- cubic PbSr<sub>3</sub>O<sub>4</sub> (space group Pm-3m): HSE06 ΔE<sub>f</sub> -2.34 eV/atom
- Ca2VO4 (space group I-42d), no spin: SCAN+rVV10 power reflection coefficient at 589 nm 10.08 %, refractive index at 589 nm 1.928, k at 589 nm 0.056, refractive index at 193 nm 2.055, k at 193 nm 0.819
- cubic AgCo<sub>2</sub>S<sub>4</sub> (space group Fd-3m), at 7.5 GPa: LAK electronic DOS in a window of about ±0.4 eV centered on the Fermi energy 0.423 states/eV per atom
- hexagonal NiMnSi (space group P6<sub>3</sub>/mmc): LDA cell volume per atom 10.7 Å³ per atom
- monoclinic V<sub>2</sub>LuO<sub>6</sub> (space group C2/m): HSE06 calculated E<sub>g</sub> 0.00 eV
- hexagonal Al<sub>2</sub>Lu (space group P6/mmm): LDA calculated E<sub>g</sub> 0.00 eV; vs lab value: Al2Lu (C15 (Cu2Mg type), Fd-3m): band gap = 0 eV (a metal, no gap)
- hexagonal Ni<sub>4</sub>BaO<sub>7</sub> (space group P6<sub>3</sub>/m): HSE06 (remark: doubtful: it includes the strain energy of another functional's geometry) ΔE<sub>f</sub> -1.29 eV/atom
- hexagonal MoTiS<sub>2</sub>Te<sub>2</sub> (space group P-6m2), same cell size and shape as ZrMoS<sub>2</sub>Te<sub>2</sub>: SOGGA magnetization M 0.03 Bohr magnetons per atom
- cubic Pt<sub>3</sub>Nb (space group Pm-3m): TM cell volume per atom 15.5 Å³ per atom; vs lab value: Pt3Nb (P21/m): volume = 15.35 Å³/atom (diffraction)
- MgPb3S4 (space group C2/m), +1% biaxial strain in the (001) plane: rSCAN hole effective mass (harmonic mean over directions) 0.252 m₀
- tetragonal SnPtRhSc (space group I-4m2): PBEsol cell volume per atom 16.6 Å³ per atom
- Ir (iridium), [110]–[001] shear strain: +1.5%: PBEsol+SOC electronic DOS in a window of about ±0.2 eV centered on the Fermi energy 0.926 states/eV per atom, ⟨v<sub>F</sub>⟩ 7.343 10⁵ m/s, E<sub>strain</sub> 2.870 meV per atom, shear stress component 4.318 GPa
- orthorhombic Al<sub>4</sub>PtNiRh<sub>2</sub> (space group Amm2), at 10 GPa: OFR2 (remark: doubtful: the average over energy may be far from the value at the Fermi level itself, and can even change the other way) electronic DOS in a window of about ±0.2 eV centered on the Fermi energy 0.366 states/eV per atom
- rhombohedral Sn<sub>4</sub>CuNi<sub>2</sub> (space group R-3m), +1% isotropic strain within the (0001) plane: r²SCAN cell volume per atom 18.9 Å³ per atom
- cristobalite-like germanium(IV) selenide (space group I-42d): PET-MAD-S 1.6 (machine-learned potential) B<sub>0</sub> 21 GPa
- tetragonal PdTa (space group P4/nmm), -1% [100] uniaxial strain: HSE06 electronic DOS in a window of about ±0.2 eV centered on the Fermi energy 0.341 states/eV per atom, ⟨v<sub>F</sub>⟩ 7.125 10⁵ m/s
- Mo2Co3Al (space group Cmmm): PET-OMat-S (machine-learned potential) cell volume per atom 12.6 Å³ per atom
- orthorhombic FeCrH (space group Pmma), +0.75% isotropic strain within the (100) plane: PBEsol electronic DOS in a window of about ±0.2 eV centered on the Fermi energy 0.775 states/eV per atom, E<sub>strain</sub> 1.570 meV per atom, mean in-plane stress σ<sub>∥</sub> (positive = tensile) 4.393 GPa
- CaSi2O5 (space group Cmcm): MACE-MPA-0+D3(BJ) (machine-learned potential) (remark: without LO-TO splitting) highest Γ-point phonon frequency 1154 cm-1
- trigonal MoHfSnS<sub>6</sub> (space group P3m1), at 2 GPa: rVV10 cell volume per atom 20.6 Å³ per atom
- trigonal MgTiF<sub>6</sub> (magnesium fluorotitanate) (space group P-31c), -1.5% [0001] uniaxial strain: HSE06 cell volume per atom 12.5 Å³ per atom
- monoclinic Sn<sub>4</sub>Ag<sub>2</sub>Co (space group C2/m): PBEsol ΔE<sub>f</sub> -0.07 eV/atom
- monoclinic Al<sub>7</sub>GaSb<sub>2</sub>As<sub>6</sub> (space group Pm): r²SCAN avg. NN distance at the Sb site (4 neighbors) 2.608 Å
- wolframite-type NiMoO4 (space group P2/c), spins up-up-down: HSE06 magnetization M 0.11 Bohr magnetons per atom